Calculated properties

Crystal & Space group & Case & Method & Volume [Å³ per atom] & observed \\
\hline
low cristobalite (silica) & - & - & HSE06 & 15 & volume 14.27 Å³/atom (296 K, diffraction) \\
orthorhombic NiW$_{3}$Mo$_{2}$ & Amm2 & at 8 GPa & r²SCAN & 15 & - \\
tetragonal ordered Ta$_{1.5}$Nb$_{0.5}$Mo & I4/mmm & I4/mmm order with 67% unlike pairs & TM & 17 & - \\
orthorhombic ordered Ba$_{0.25}$Ca$_{0.75}$O & Cmmm & at 1.5 GPa & r2SCAN-L & 15 & - \\
tetragonal AlRu$_{2}$Lu$_{3}$ & P4/mmm & -3.6% biaxial strain in the (001) plane & PBEsol & 18 & - \\
TaGeW2Si2 & Amm2 & at 10 GPa & HSEsol & 14 & - \\
monoclinic YNa$_{2}$SbTe$_{4}$ & P2/m & - & PBEsol & 31 & - \\
Eu4Sb2O & I4/mmm & +0.8% biaxial strain in the (001) plane & SevenNet-l3i5 (machine-learned potential) & 29 & - \\
trigonal Nd$_{2}$CN$_{2}$O$_{2}$ & P$\bar{3}$m1 & - & PBEsol & 15 & - \\
In2AlS4 & I-4 & - & MS-B86bl & 27 & - \\
tetragonal Al$_{7}$LiSr$_{2}$ & P$\bar{4}$m2 & - & HSE06 & 22 & - \\
cubic AlCr & Fd$\bar{3}$m & - & PBEsol & 13 & - \\